Formula, Space group, System, Functional, Remark, Result, measured
TiSeS, -, nanosheet, PBE, -, ⟨d_NN⟩ 2.466 Å; thickness d from the bottommost to the topmost atom 3.165 Å; lattice parameter along the a axis 6.008 Å; lattice parameter b 10.41 Å; ⟨d⟩ from the Ti site to its 6 NNs 2.497 Å, -
trigonal In4TeSeS2, P3m1, "+1.5% biaxial strain parallel to (0001), zero out-of-plane strain", PBE+D3(BJ), -, ⟨d_NN⟩ 2.668 Å; d_min(S–first shell) 2.594 Å; longest S bond length in the first coordination shell 2.596 Å, -
beta-quartz GeO2, P6222, -, PBEsol, doubtful, ⟨d_NN⟩ 1.754 Å, -
tetragonal hafnium(IV) silicate, P-42_1m, in the HfTiO4 lattice, PBE, -, ⟨d_NN⟩ 1.876 Å; ⟨d⟩ from the Si site to its 6 NNs 1.923 Å, -
trigonal Mn6Fe3GeSi2, P-3m1, "-2.25% biaxial strain parallel to (0001), zero out-of-plane strain", PBEsol, -, ⟨d_NN⟩ 2.358 Å; d_min(Mn–first shell) 2.354 Å; longest Mn bond length in the first coordination shell 2.790 Å, -
monoclinic ordered Ba0.5Sr0.5Si2, P2/m, "+1.5% biaxial strain parallel to (010), zero out-of-plane strain", PBEsol, -, ⟨d_NN⟩ 2.690 Å; d_min(Ba–first shell) 3.240 Å; longest Ba bond length in the first coordination shell 3.280 Å, -
orthorhombic Zr2PbBaO6, Pmm2, "uniaxial ε_[001] = +3%, ε_⊥ = 0", LDA, doubtful, ⟨d_NN⟩ 2.150 Å; d_min(Ba–first shell) 2.818 Å, -
rhombohedral GaCdAg4La2, R-3m, -, LDA, doubtful, ⟨d_NN⟩ 2.885 Å, -
cubic Pd3Y, Pm-3m, in the YAl3 lattice, PBEsol, -, ⟨d_NN⟩ 2.985 Å; ⟨d⟩ from the Pd site to its 12 NNs 2.985 Å, -
orthorhombic hafnium monosilicide, Cmmm, in the TiSi lattice, PBEsol, -, ⟨d_NN⟩ 2.621 Å; ⟨d⟩ from the Hf site to its 12 NNs 2.718 Å, -
molybdenum(IV) selenide, -, "nanosheet, under an in-plane biaxial strain of +1.5%", PBE, -, ⟨d_NN⟩ 2.556 Å; thickness d from the bottommost to the topmost atom 3.713 Å; d_min(Se–first shell) 2.520 Å; longest Se bond length in the first coordination shell 2.672 Å, -
rhombohedral Zn5CdMg2O8, R3m, "+1.5% biaxial strain parallel to (0001), zero out-of-plane strain", PBE, -, ⟨d_NN⟩ 2.017 Å; d_min(Mg–first shell) 2.002 Å; longest Mg bond length in the first coordination shell 2.038 Å, -
trigonal Sn3TeSe5, P31m, in the Pt3TeSe5 lattice, PBEsol, -, ⟨d_NN⟩ 2.652 Å; ⟨d⟩ from the Sn site to its 6 NNs 2.694 Å, -
tetragonal NbGaPb2O6, P4/mmm, "+1% biaxial strain parallel to (100), zero out-of-plane strain", PBEsol, -, ⟨d_NN⟩ 2.118 Å; d_min(O–first shell) 1.977 Å; longest O bond length in the first coordination shell 2.030 Å, -
wurtzite indium mononitride, -, "+1% biaxial strain parallel to (11-20), zero out-of-plane strain", PBEsol, -, ⟨d_NN⟩ 2.171 Å; d_min(N–first shell) 2.171 Å; longest N bond length in the first coordination shell 2.181 Å, -
monoclinic PtWS4, P2/m, in the WPtSe4 lattice, r²SCAN+rVV10, -, ⟨d_NN⟩ 2.437 Å; ⟨d⟩ from the S site to its 3 NNs 2.446 Å, -
monoclinic ZnCd2MgSe4, Cm, in the MgCd2ZnS4 lattice, PBEsol, -, ⟨d_NN⟩ 2.425 Å; ⟨d⟩ from the Se site to its 4 NNs 2.479 Å, -
monoclinic PtSnS2Se2, Pm, "+4.5% biaxial strain parallel to (001), zero out-of-plane strain", PBE+D3(BJ), -, ⟨d_NN⟩ 2.591 Å; d_min(Pt–first shell) 2.487 Å; longest Pt bond length in the first coordination shell 2.544 Å, -
hexagonal magnesium monosulfide, P6_3mc, "+3% biaxial strain parallel to (0001), zero out-of-plane strain", PBEsol, -, ⟨d_NN⟩ 2.482 Å; d_min(Mg–first shell) 2.474 Å; longest Mg bond length in the first coordination shell 2.502 Å, -
orthorhombic ordered Cd0.25Zn0.75O, Amm2, in the MgZn3O4 lattice, PBE, -, ⟨d_NN⟩ 1.970 Å; ⟨d⟩ from the Cd site to its 4 NNs 2.130 Å, -
CsCl-type VMn, -, -, PBEsol, -, ⟨d_NN⟩ 2.465 Å; lattice parameter along the a axis 2.846 Å; ⟨d⟩ from the V site to its 8 NNs 2.465 Å, "a = 2.904 Å (powder, X-ray Debye-Scherrer)"
Cu4PdNiSn2, Pmm2, "-3% biaxial strain in the (001) plane, other dimensions held", PBEsol, -, ⟨d_NN⟩ 2.548 Å; d_min(Pd–first shell) 2.620 Å; longest Pd bond length in the first coordination shell 2.849 Å, -
rhombohedral ordered RuGe0.125Si0.875, R3, in the Co8GeSi7 lattice, PBEsol, -, ⟨d_NN⟩ 2.288 Å; ⟨d⟩ from the Ru site to its 13 NNs 2.523 Å, -
Sc3CoBC3, Cm, "+1.5% uniaxial strain along [100], other dimensions held", PBE, -, ⟨d_NN⟩ 1.885 Å; d_min(Co–first shell) 2.092 Å; longest Co bond length in the first coordination shell 2.212 Å, -